Calculated properties

Calculations on Cs5Ru2O9 (C2221) with DFT-r2SCAN yield a heat of formation of -1.39 eV/atom.
With PBEsol+DMFT at 600 K with a fixed double counting, paramagnetic, we obtain for CdCl2-type nickelous iodide (double counting: fixed, kelvin: 600) a largest long-lived local moment of the paramagnet along a single axis from dynamical mean-field theory of 1.1 Bohr magnetons and a largest equal-time local moment ⟨m_z²⟩^(1/2) from dynamical mean-field theory (DMFT) of 1.32 Bohr magnetons.
With DFT-r2SCAN, we obtain for Rb2TlAsI6 (#225) a heat of formation of -0.89 eV/atom.
With r²SCAN+U, we obtain for MgVO3 (C2/m) a heat of formation of -2.70 eV/atom.
With DFT-r2SCAN, we obtain for LiCrMoCl7 (P2/c) a cell volume per atom of 27.2 Å³/atom.
Calculations on MgSb2O4 (#139) with r²SCAN+rVV10 yield a heat of formation of -1.83 eV/atom.
With DFT-r2SCAN, we obtain for NaCrOF2 (#62) a theoretical VBM–CBM gap of 1.39 eV.
With DFT-HSE06, we obtain for Ca2RhH5 (#107) a theoretical min. direct gap of 1.45 eV.
With r²SCAN+U, we obtain for high-temperature tetragonal La2NiO4 a theoretical min. direct gap of 2.26 eV.
Calculations on KTiF4 (#123) with DFT-PBEsol (remark: the magnetic order is undecided) yield a net magnetic moment μ of 0.17 μB per atom.
Calculations on K2MgGeS4 (#82) with DFT-r2SCAN yield a net magnetic moment μ of 0.00 μB per atom.
Calculations on Mn2Co4GeSi (R-3m) with DFT-r2SCAN yield a heat of formation of -0.38 eV/atom.
Calculations on nickelous fluoride (#166) with r²SCAN+rVV10 yield a heat of formation of -2.18 eV/atom. Experiment gives NiF2 (TiO2 type) a formation enthalpy of -651 kJ/mol.
With r²SCAN+rVV10, we obtain for 2H-tantalum disulphide (remark: the magnetic order is undecided) a maximum local moment m_max of 0.30 Bohr magnetons and an absolute spin polarisation at the Fermi level of 52 %.
Calculations on HgIO3 (#12) with DFT-HSE06 yield a heat of formation of -0.17 eV/atom.
With r²SCAN+rVV10, we obtain for BaFe2Se3 (#38) a maximum local moment m_max of 3.17 Bohr magnetons, a J_s of 0.00 T and an energetic preference for ferromagnetism over the lowest-lying alternative ordering of -173 meV per magnetic atom. When BaFe2Se3 (orthorhombic Pnma) is measured, the ordered moment is 2.8 μB (powder, for Fe, neutron scattering).
Calculations on lithium metaphosphate (#122) with a fit to the RPA's screening (on r²SCAN's bands) yield an inverse range of the dielectric screening of 1.40 Å⁻¹.
With r²SCANh, we obtain for RbK5Na4Lu14O26 (#6) a density of 7.49 g/cm³ and an energy above the convex hull of competing phases of 52 meV/atom.
Calculations on CsNbB2O6 (#31) with DFT-HSE06 yield a theoretical VBM–CBM gap of 4.74 eV.
Calculations on CoFeCl4 (Imma) with r²SCAN+rVV10 (remark: the magnetic order is undecided) yield a maximum local moment m_max of 3.57 Bohr magnetons.
Calculations on barium aluminum oxide (#82) with DFT-r2SCAN yield a cell volume per atom of 15.9 Å³/atom. Experiment gives BaAl2O4 (P6322) a volume of 14.82 Å³/atom (diffraction).
Calculations on TiMnH4 (#123) with DFT-r2SCAN yield a net magnetic moment μ of 0.00 μB per atom.
Calculations on Lu2ThO4F2 (#164) (element: Th) with PBEsol, harmonic yield a 1D u_rms (Th, 298 K, PBEsol) of 0.055 angstrom.
Calculations on Rb2Pd3S4 (#69) with an optimally tuned hybrid (PBE-based) yield a tuned short-range Hartree–Fock exchange fraction of 19.3 % and a ⟨r²⟩ − ⟨r⟩² of the Wannier function used for tuning of 1.20 Å².
Calculations on TiCo3B2 (#191) (spin polarisation off) with DFT-PBE yield a density of 6.96 g/cm³, an E_coh of 5.94 eV/atom and an electronic density of states at the Fermi level N(E_F) of 0.67 per eV per atom.
With DFT-PBE, we obtain for Ir6Sn5B2 (#189) a net magnetic moment μ of 0.00 μB per atom.
With r²SCAN+U, we obtain for Na5Tl3Fe2O10 (#12) a cell volume per atom of 12.4 Å³/atom.
With DFT-r2SCAN, we obtain for BaPtBiF (#129) a heat of formation of -1.91 eV/atom.
With DFT-PBE, we obtain for LiVBr3 (#167) a maximum local moment m_max of 2.54 Bohr magnetons, a J_s of 0.28 T and an energetic preference for ferromagnetism over the lowest-lying alternative ordering of 5 meV per magnetic atom.
Calculations on Ti2B2H3 (#166) with DFT-r2SCAN yield a net magnetic moment μ of 0.00 μB per atom.
With DFT-PBE, we obtain for HfTaGa6 (#225) (spin polarisation off) a bulk modulus K of 103 GPa.
With DFT-r2SCAN, we obtain for VWC2 (R3m) a heat of formation of -0.35 eV/atom.